Computed values

compound	space group	system	method	remark	result	lab value
Mn<sub>2</sub>CoPd intermetallic	No. 123	-	DFT (LDA)	-	magnetic moment 2.26 μB per atom	-
hafnium zirconium titanium nitride HfZrTiN<sub>3</sub>	No. 156	-	SevenNet-l3i5 (machine-learned potential)	-	elastic constant C44 149.2 GPa; Poisson's ratio (Hill average) 0.291; longitudinal speed of sound in a polycrystal 6.889 km/s; transverse speed of sound in a polycrystal 3.738 km/s; elastic Debye temperature 554.4 K	-
Al<sub>2</sub>CS	No. 160	-3% biaxial strain in the (0001) plane	DFT-PBE	-	lattice constant a 3.352 Å; lattice constant c 18.46 Å; density 2.720 g/cm³; mean distance to the nearest neighbour 2.019 Å; shortest distance from C to its first shell of neighbours 1.907 Å; longest distance from C to its first shell of neighbours 1.972 Å	-
nickeline (NiAs)	P63/mmc	-	TPSS	-	volume 14.2 Å³ per atom	volume 14.07 Å³/atom (diffraction)
SiGe	No. 194	-	DFT (LDA)	-	bulk modulus 84 GPa	-
tin bismuth niobium oxide Sn<sub>2</sub>BiNbO<sub>6</sub>	No. 25	-	DFT (LDA)	-	calculated smallest direct gap 1.672 eV	-
LaScSi<sub>2</sub>O<sub>7</sub>	No. 5	on the lattice of LaLuSi2O7	revPBE	-	electron effective mass 2.91 electron masses	-
Ge2SSe3	C2	+0.8% uniaxial strain along [001]	PET-MAD-S 1.6 (machine-learned potential)	-	lowest optical phonon at the zone centre (negative if imaginary) 60.80 cm⁻¹	-
aluminum gallium oxide Al<sub>3</sub>GaO<sub>6</sub>	No. 148	R-3 order with 50% unlike pairs	rSCAN	doubtful: it includes the strain energy of another functional's geometry	energy relative to the R3 order 3.400 meV/atom	-
rutile VO<sub>2</sub>	-	-1.2% biaxial strain in the (110) plane	DFT-PBEsol	-	strain normal to the (110) plane 0.449 %	-
tungsten molybdenum oxide WMoO<sub>6</sub>	No. 38	+3% uniaxial strain along [010]	DFT-PBE	doubtful	electron effective mass 0.53 electron masses	-
yttrium gallium nitride YGaN<sub>2</sub>	No. 166	-	DFT-r2SCAN	doubtful: it includes the strain energy of another functional's geometry	formation energy -0.97 eV per atom	-